First-principles data

At the DFT (r2SCAN) level, MnZnTe3O8 [C2] shows a highest spin moment of any atom of 4.530 μB.

At the DFT (PBEsol) level, TiHf2NbO8 [C2/m] shows a highest spin moment of any atom of 0.492 μB.

At the DFT (r2SCAN) level, Na2Co2B2O7 [P-31c, #163] shows a highest spin moment of any atom of 3.000 μB.

In experiments on unstrained MnTe (NiAs type, P63/mmc), the ordered moment is 5 μB (for Mn). At the DFT (PBE) level, NiAs-type manganese(II) telluride (-2% biaxial strain in the (0001) plane) shows a highest spin moment of any atom of 4.089 μB, a strain energy per atom of 4.997 meV atom⁻¹, a ⟨σ∥⟩ (tension positive) of -1.641 GPa and a ⟨vF⟩ of 3.303 10⁵ m/s.

According to DFT (PBE), tetragonal perovskite PbVO3 has a highest spin moment of any atom of 0.925 μB.

According to DFT (PBEsol), La2VAlO6 [P4/mmm, #123] (remark: doubtful) has a highest spin moment of any atom of 1.410 μB.

According to DFT (r2SCAN), Cs2KCoO3 [P21/c, #14] has a highest spin moment of any atom of 2.860 μB.

According to DFT (r2SCAN), SrFeNbO5 [C2/c, #15] has a highest spin moment of any atom of 3.990 μB.

According to DFT (r2SCAN), BaV2Nb2O9 [Cmc21, #36] has a highest spin moment of any atom of 1.860 μB.

At the PBEsol+U level, NiBi2PbO6 [R3, #146] shows a highest spin moment of any atom of 1.716 μB.

When FeTa2O6 (P42/mnm) is measured, the ordered moment is 4.08 μB (for Fe). At the hybrid DFT (HSE06) level, tapiolite iron(II) tantalate (spins ferromagnetic) shows a highest spin moment of any atom of 3.498 μB.

According to hybrid DFT (HSE06), K4CrPtF12 [R-3m, #166] has a highest spin moment of any atom of 1.729 μB.

According to PBE+U, K3VGe2O7 [P63/mmc, #194] has a highest spin moment of any atom of 1.880 μB.

According to DFT (PBEsol), Nb3VO8 [Cmmm, #65] (remark: not the ground state; doubtful: differences from other cells or methods may come from unequal k-meshes, smearings or other settings) has a highest spin moment of any atom of 1.435 μB.

In experiments on BaMn2Sb2 (I4/mmm), the ordered moment is 3.83 μB (tetragonal ThCr2Si2-type, single crystal, for Mn, 6 K, single-crystal neutron diffraction). At the DFT (r2SCAN) level, BaMn2Sb2 [I4/mmm, #139] shows a highest spin moment of any atom of 3.937 μB.

According to hybrid DFT (HSE06), BaVS3 [P63/mmc] has a highest spin moment of any atom of 1.429 μB.

At the DFT (PBE) level, WTi2ReS8 [P-6m2, #187] (+0.8% biaxial strain in the (0001) plane) shows a highest spin moment of any atom of 0.316 μB.

At the AM05 level, K2MgCrF6 [I4/mmm] (at 5 GPa) shows a highest spin moment of any atom of 3.635 μB.

According to hybrid DFT (HSE06), MoSn2S6 [C2/m, #12] (-3.6% biaxial strain in the (001) plane) has a highest spin moment of any atom of 1.694 μB.

At the DFT (PBE) level, Nb5Ni4Si4 [I4/m, #87] shows a highest spin moment of any atom of 0.000 μB.

At the PBE+U level, RbKV2F8 [Pmmn, #59] shows a highest spin moment of any atom of 1.890 μB.

According to HSE06@PBE, Na4RuIrO6 [C2, #5] (+1% uniaxial strain along [100]) has a highest spin moment of any atom of 1.524 μB.

At the DFT (PBEsol) level, MnZnS2 [Cm, #8] shows a highest spin moment of any atom of 3.889 μB.

At the PBE+U level, Mn4Ti2O9F2 [C2/m, #12] shows a highest spin moment of any atom of 4.030 μB.